DFT results

lacunar spinel GaTa₄Se₈ (001) (5.2 Å film) was studied in PBEsol, where its average distance from each atom to its closest neighbor equals 2.519 angstrom, its film thickness measured between the outermost atomic centers equals 3.424 angstrom and its smallest interatomic separation equals 2.467 angstrom.

MgScPtSi in P63mc was studied in MACE-MPA-0 (machine-learned potential), where its C44 equals 51.75 GPa.

Ta₂VC₃ in P-3m1, No. 164 was studied in PET-OMat-S (machine-learned potential) (remark: without LO-TO splitting), where its highest Γ-point phonon frequency equals 630 1/cm.

A titanium atom occupying a tantalum lattice site (TiTa) in TaTe₄ in C2/c, No. 15 (1 in 6) was studied in PW91 (remark: doubtful: it includes the strain energy of another functional's geometry), where its substitutional energy equals -1.00 eV.

Y₂ScAlN₄ in P2/m, No. 10 was studied in TPSS, where its calculated maximum bandgap in the neighbourhood of the Fermi energy equals 0.247 eV and its calculated gap between the highest occupied and lowest unoccupied levels equals 0.247 eV.

Ge₃STe₂ (010) in Cm, No. 8 (4.0 Å film) was studied in PBE, where its IP equals 4.60 eV.

Within PET-OMat-S (machine-learned potential), ScInGa₂B₄N₈ in C2, No. 5 is found to have a formation enthalpy of -0.65 eV atom⁻¹.

silver subfluoride (Ag₂F) in P-3m1, No. 164 was studied in r2SCAN, where its electronic DOS in a window of about ±0.2 eV centered on the Fermi energy equals 0.113 states/eV per atom.

L12 Fe₃Pt (111) (6.4 Å film) was studied in WC, where its electron work function equals 4.94 eV.

A tin atom occupying a scandium lattice site (SnSc) in ScZnInO₄ in R3m, No. 160 (1 in 4) was studied in PBE, where its a equals 3.474 angstrom, its length of lattice vector c equals 26.80 angstrom, its average of the 5 shortest interatomic distances from the doping site equals 2.061 angstrom and its volumetric strain based on volume per atom equals 1.882 %.

Within r2SCAN, Al₆CoNi₂ in P-31m, No. 162 is found to have an electronic DOS in a window of about ±0.4 eV centered on the Fermi energy of 0.549 states/eV per atom.

Within PBEsol, an antimony atom occupying a tin lattice site (Sb_Sn) in Heusler VCo₂Sn (1 in 8) is found to have an a of 5.938 angstrom, an average of the 8 shortest interatomic distances from the doping site of 2.547 angstrom and a volumetric strain based on volume per atom of 0.072 %.

The (110) surface of Si in Ia-3 (4.7 Å film, hydrogen-capped) was studied in HSE06, where its calculated direct gap E_g,dir equals 2.917 eV. When bulk Si (BC8, Ia-3) is measured, the band gap is 0.03 eV (direct).

Within PBE, Hg₃SSeTe (11-20) in P3m1, No. 156 (6.7 Å film) is found to have a conduction band minimum below the vacuum level of 4.59 eV.

Within r2SCAN+rVV10, a neutral missing molybdenum atom (VMo) (site 2 of 2) in W₂Mo₂S₅Se₃ in P3m1, No. 156 (36-atom cell) (remark: doubtful) is found to have a total spin moment m_s of the cell of 0.141 Bohr magnetons and a maximum spin magnetic moment on a single atom of 0.052 Bohr magnetons.

Within PBE, a neutral bismuth antisite on the indium site (BiIn) (14-fold site) in In₂Bi in P-6m2, No. 187 (27-atom cell, Bi-rich) (remark: doubtful: it includes the strain energy of another functional's geometry) is found to have a formation enthalpy of 0.38 eV.

ThFePb in P-62m, No. 189 was studied in r2SCAN, where its electronic DOS in a window of about ±0.4 eV centered on the Fermi energy equals 0.983 states/eV per atom, its spin polarisation in the vicinity of the Fermi level equals -46.07 % and its maximum spin magnetic moment on a single atom equals 2.464 Bohr magnetons.

Within PBE, L10 NiFe (110) in P4/mmm, No. 123 (10.7 Å film) is found to have a surface energy σ of 2.39 J/m².

cuprite (Cu₂O) was studied in SevenNet-l3i5+D3(BJ) (machine-learned potential), where its mean atomic volume equals 12.6 Å³/atom. Measurements on Cu2O (Pn-3m) find a volume of 12.97 Å³/atom (diffraction).

Within PBE, a sulfur atom occupying a nitrogen lattice site (SN) (next to 6 Nb) in TaNb₄CN₄ in P-6m2, No. 187 (1 in 16) is found to have an electronic DOS in a window of about ±0.4 eV centered on the Fermi energy of 0.254 states/eV per atom.

Within PBE+D3, chalcopyrite MgGeAs₂ (110) (10.6 Å film) is found to have a conduction band minimum below the vacuum level of 4.27 eV.

Al₄As₃P in P-43m, No. 215 was studied in r2SCAN, where its harmonic mean of the directional hole effective masses equals 0.290 m0, its VRH shear modulus G equals 46.88 GPa, its aggregate Young's modulus Y (VRH) equals 117.7 GPa, its highest Gamma-point phonon wavenumber of the calculated cell equals 404.0 1/cm, its mixing energy relative to AlAs and AlP in the F-43m structure equals 5.160 meV per atom and its isotropic Poisson ratio (VRH) equals 0.255.

Ba3Zn3AsPTeO14 in P3 was studied in MACE-MPA-0 (machine-learned potential), where its mean atomic volume equals 15.4 Å³/atom.

Within MS2, HfZr₄N₅ in C2/m, No. 12 is found to have an electronic DOS in a window of about ±0.4 eV centered on the Fermi energy of 0.308 states/eV per atom.

Within PBEsol, a neutral sodium antisite on the gallium site (NaGa) in NaGaSe₂ in I4/mcm, No. 140 (32-atom cell, from the pure elements) (remark: doubtful) is found to have a formation enthalpy of 2.03 eV.

A neutral tin antisite on the silicon site (SnSi) (next to 3 C) in Sn₂Si₃C₄Ge in Cm, No. 8 (30-atom cell) was studied in AM05, where its electronic DOS in a window of about ±0.4 eV centered on the Fermi energy equals 0.114 states/eV per atom.

AgCuAl₃ (11-20) in P3m1, No. 156 (6.3 Å film) was studied in PBEsol, where its average distance from each atom to its closest neighbor equals 2.537 angstrom, its film thickness measured between the outermost atomic centers equals 4.649 angstrom and its smallest interatomic separation equals 2.466 angstrom.

rutile GeO₂ was studied in SevenNet-0+D3(BJ) (machine-learned potential), where its mean atomic volume equals 9.6 Å³/atom. In experiments on it, the volume is 9.22 Å³/atom (diffraction).

Within PBE, a 2D form of TaSe₂ in C2/m, No. 12 (1 layer) is found to have an electronic DOS in a window of about ±0.2 eV centered on the Fermi energy of 0.514 states/eV per atom.

rock-salt CaO (001) in Fm-3m, No. 225 (14.3 Å film) was studied in rigid-ion Morse (force field), where its surface energy σ equals 0.81 J/m². In the lab, CaO (Fm-3m) shows a mean surface energy of 1.31 J/m² (296 K, total surface energy, heat of solution).

Within PBEsol, a sheet of GeSe is found to have an IP of 4.60 eV.

ScInN₂ (110) in P4/mmm, No. 123 (9.1 Å film) was studied in PBE, where its IP equals 3.78 eV.